Simulation summary

## WSb2 (Pa-3)
WC results
theoretical E_gap: 0.0 eV

## In3GaP3Sb (Cm), -3% uniaxial strain along [010]
PBEsol+D3 results
theoretical E_gap: 0.0 eV

## C2H7ClN4O5 (P21/c)
HSE06+D3(BJ) results
theoretical E_gap: 6.7 eV

## GdAlH6 (R-3m), on the lattice of PrAlH6
TASK results
theoretical E_gap: 3.1 eV

## B2 TiIr
HSE06 results
theoretical E_gap: 0.0 eV
lab value: TiIr (phase not stated): band gap 0 eV (a metal, no gap)

## C8H6N2O2S4 (P-1)
RS-DDH results
theoretical E_gap: 2.4 eV

## TaWV2S8 (P3m1)
LDA results
theoretical E_gap: 0.0 eV

## FeCo2Te4 (C2/m)
PBEsol results
theoretical E_gap: 0.0 eV

## NbW3S7Se (P3m1), at 2 GPa
LDA+SOC results
theoretical E_gap: 0.0 eV

## TiTa2W8 (C2/m)
HISS results
theoretical E_gap: 0.0 eV

## Ni5Co2SiGe3 (P3m1)
optB88-vdW results
theoretical E_gap: 0.0 eV

## C5H9NO6S (P-1)
DD-r2SCANH results
theoretical E_gap: 6.8 eV

## HgCd3TeSe3 (R3m)
HSE06 results
theoretical E_gap: 0.9 eV

## W5MoN6 (P3m1), -2% biaxial strain in the (0001) plane
r2SCAN results
theoretical E_gap: 0.0 eV

## Cd3SbI3 (Pm-3m)
HSE06 results
theoretical E_gap: 0.0 eV

## Li7Mn5O12 (P2/m), -2% biaxial strain in the (100) plane
OFR2 results
theoretical E_gap: 0.0 eV

## Al4GaNP4 (Imm2), +1% uniaxial strain along [001]
LDA results
theoretical E_gap: 0.5 eV

## RbBaRhF6 (F-43m)
QSGW results
theoretical E_gap: 7.8 eV

## PdSiSe3 (C2/m), -2% uniaxial strain along [100]
HSE06 results
theoretical E_gap: 1.8 eV

## Be2BO3H (R-3c), +3% biaxial strain in the (0001) plane
HSEsol results
theoretical E_gap: 7.3 eV

## VNiGe (P-6m2), +4.5% shear strain between [0001] and [1-100]
MS1 results
theoretical E_gap: 0.0 eV

## W3MoO12 (I4mm), at 6 GPa
GW (G0W0 from HSE06) results
theoretical E_gap: 1.5 eV

## Ag2CoAl3 (P3m1)
PBEsol+SOC results
theoretical E_gap: 0.0 eV

## PZO (PbZrO3) (Amm2), +4.5% shear strain between [100] and [010]
r2SCAN results
theoretical E_gap: 3.0 eV

## Ta3Al4 (I4/mmm)
MS0 results
theoretical E_gap: 0.0 eV

## RuAl2 (Fddd), +2% biaxial strain in the (001) plane, other dimensions held
HSE12 results
theoretical E_gap: 0.8 eV
lab value: unstrained RuAl2 (Fddd): band gap 0.3 eV (polycrystal, 95% dense, Arrhenius fit of resistivity above 500 K)

## Li5PS (P4/mmm)
r2SCAN0 results
theoretical E_gap: 3.1 eV

## CsGeTaS5 (P-1)
SOGGA11 results
theoretical E_gap: 1.3 eV
lab value: CsGeTaS5 (triclinic): band gap 1.99 eV

## Al5N2P2Sb (R3m)
HSE06 results
theoretical E_gap: 0.0 eV

## Na4UO5 (I4/m), +2.25% uniaxial strain along [001], other dimensions held
r2SCAN0 results
theoretical E_gap: 5.1 eV

## Zn3STe2 (P3m1), -0.5% uniaxial strain along [1-100]
HSEsol results
theoretical E_gap: 1.1 eV

## Hf3Pt (Pm-3n), on the lattice of Ti3Pt
HSE06 results
theoretical E_gap: 0.0 eV